crystal & symmetry & system & method & remark & result & lab value \\
\hline
P₄S₁₂ & P1 & - & r2SCAN+D4 & - & formation energy per atom -0.07 eV/atom & - \\
ZnCoSi2O6 & C2/c & - & r2SCAN+U & - & site magnetic moment (max.) 2.62 μ_B; magnetisation μ0M 0.00 T; min(E_non-FM) − EFM -1 meV per magnetic atom & - \\
Ca3AgRuO6 & R-3c & transition: Néel & r2SCAN linear response, Monte Carlo & - & AFM transition temperature T_N from linear-response Jij 61 K & - \\
AgCl3 & P-421m & - & GGA-PBE & - & formation energy per atom -0.22 eV/atom & - \\
NaTiVO5 & Pmn21 & - & r2SCAN+rVV10 & - & K0 59 GPa & - \\
VO & P6₃/mmc & - & r2SCAN+U+rVV10 & - & net magnetic moment μ 0.00 Bohr magnetons per atom & - \\
SrRa₂Cl₆ & Immm & - & r2SCAN+rVV10 & - & calculated smallest valence-to-conduction band separation at the same k-point 5.72 eV & - \\
Zr₆CrI₁₂ & R3̄ & - & r2SCAN+rVV10 & - & net magnetic moment μ 0.00 Bohr magnetons per atom & - \\
LiVO₅P & P1 & - & r2SCAN+U+rVV10 & the magnetic order is undecided & net magnetic moment μ 0.00 Bohr magnetons per atom & - \\
Co₄Tl₃F₁₃ & I4/mmm & - & the learned potential PET-OMATPES, at its own relaxed structure and not DFT's & - & volume after relaxation with a machine learning potential 13.05 A^3/atom; formation energy from a machine learning potential at its own optimized geometries -2.071 eV/atom; formation energy with respect to competing phases, with relaxations and energies from the same ML interatomic potential 93 meV atom⁻¹ & - \\
WBaO₄ & P4/nbm & - & PBEsol, harmonic & - & lowest Γ-point optical phonon frequency (PBEsol, negative if imaginary) 50 cm⁻¹; highest Γ-point phonon frequency without LO-TO splitting (PBEsol) 909 cm⁻¹; lowest cell-doubling zone-boundary phonon frequency from PBEsol (imaginary frequencies given as negative) -25 cm⁻¹; GGA-PBEsol frequency of the leading phonon instability (negative, 0 if absent) -25 cm⁻¹; ω_max (PBEsol phonons) 912 cm⁻¹ & WBaO4 (scheelite, tetragonal, I41/a): highest zone-centre phonon = 924 cm⁻¹ (powder, Raman) \\
ZnBaSi & P6₃/mmc & - & r2SCAN+rVV10 & - & formation energy per atom -0.47 eV/atom & - \\